PBE run on V2AgB2 in Cmcm, #63 finished: a-axis lattice constant = 3.132 Å, lattice parameter b = 10.38 Å, unit cell dimension c = 13.39 Å
PBE run on rhombohedral BaTiO3 in R3m, +1.6% biaxial strain in the (0001) plane finished: a-axis lattice constant = 5.831 Å, unit cell dimension c = 7.061 Å, theoretical density = 5.588 g/cm3, mean NN distance = 2.052 Å, shortest Ti–neighbor distance in the first coordination shell = 1.865 Å, longest Ti bond length in the first coordination shell = 1.865 Å; vs observed: unstrained BaTiO3 (R3m): a = 5.657, c = 6.957 Å (diffraction); unstrained BaTiO3 (phase II): density 6.02 g/cm³ (calculated density, as from X-ray cell)
PBE+D3(BJ) run on Sn2S3Se in P3m1 finished: a-axis lattice constant = 3.709 Å, unit cell dimension c = 23.43 Å, theoretical density = 4.907 g/cm3, mean NN distance = 2.612 Å
PBE run on Hf5VCN5 in P3m1, #156, at 8 GPa finished: a-axis lattice constant = 3.169 Å, unit cell dimension c = 15.31 Å, theoretical density = 12.79 g/cm3, mean NN distance = 2.216 Å, ⟨d⟩ from the V site to its 6 NNs = 2.146 Å
PBE+U run on Rb2CaV4O12 in I-4, #82 finished: a-axis lattice constant = 8.145 Å, unit cell dimension c = 10.82 Å
PBE run on FeAs2P2 in C2/c finished: a-axis lattice constant = 5.311 Å, lattice parameter b = 10.81 Å, unit cell dimension c = 6.374 Å, β (conventional cell) = 114.3 °
PBEsol run on Hf2ZrTiN4 in Cmmm, #65, at 4 GPa finished: a-axis lattice constant = 6.251 Å, lattice parameter b = 8.844 Å, unit cell dimension c = 3.133 Å, theoretical density = 10.59 g/cm3, mean NN distance = 2.186 Å, shortest N–neighbor distance in the first coordination shell = 2.159 Å
PBE run on LuTiSeO6 in P312, #149 finished: a-axis lattice constant = 5.081 Å, unit cell dimension c = 4.734 Å, theoretical density = 6.241 g/cm3, mean NN distance = 1.967 Å, shortest Ti–neighbor distance in the first coordination shell = 1.969 Å, longest Ti bond length in the first coordination shell = 1.969 Å